Calculated properties

C16Ca7O48OsZn8 (R-3); DFT-HSE06; calculated energy band gap: 2.93 eV
La2OSn (P3121); DFT-r2SCAN; calculated energy band gap: 0.16 eV
K2PdSe2 (Immm); DFT-HSE06; calculated energy band gap: 1.65 eV
B9C2N9 (Pm); DFT-HSE06; calculated energy band gap: 0.61 eV
FeSe16TaW6 (Amm2); DFT-HSE06; calculated energy band gap: 0.00 eV
Mg27S4Se7Te16 (R3m); DFT-HSE06; calculated energy band gap: 3.03 eV
RaRhAl4 (P4/nbm); DFT-r2SCAN; calculated energy band gap: 0.00 eV
La3O6Sc (R-3); DFT-HSE06; calculated energy band gap: 5.64 eV
GdO4Rb2Sc (P2/m); DFT-HSE06; calculated energy band gap: 4.69 eV
CuLuO4Zn2 (R-3m); DFT-HSE06; calculated energy band gap: 2.72 eV
B3CaLi2N3OPr2Te4 (C2); DFT-HSE06 (remark: 4f levels left out); calculated energy band gap: 0.00 eV
zirconium nickel tin (ZrNiSn) (P-62m); DFT-HSE06; calculated energy band gap: 0.00 eV [lab value: ZrNiSn (F-43m): band gap = 0.46 eV (activation of high-temperature resistivity)]
KO4YZr (Pbcm); DFT-r2SCAN; calculated energy band gap: 4.08 eV
LaO4Pa (Pbcm); DFT-r2SCAN; calculated energy band gap: 3.31 eV
BiScO4 (P2/c); DFT-HSE06; calculated energy band gap: 2.60 eV
Rb15In7Ir8O30 (C2/m); DFT-HSE06; calculated energy band gap: 2.77 eV
La3Ga3Al2O12 (Ia-3d); DFT-r2SCAN; calculated energy band gap: 3.93 eV
BBe2O7PPb (Pc); G0W0 with spin-orbit coupling; calculated energy band gap: 6.03 eV
Ag16HfTa14MoO48 (R3); r²SCANh; calculated energy band gap: 2.67 eV
Hg2ITl (Cmcm); HSE06 with spin-orbit coupling; calculated energy band gap: 0.27 eV
FK2RbSe (Pna21); DFT-HSE06; calculated energy band gap: 3.13 eV
As4Ho3O16Tl (Pmmn); DFT-HSE06 (remark: 4f levels left out); calculated energy band gap: 4.17 eV
CuNi8Pa2Si (Pmmm); DFT-r2SCAN; calculated energy band gap: 0.00 eV
BaNbO6RbZr (P4/nmm); DFT-HSE06; calculated energy band gap: 3.74 eV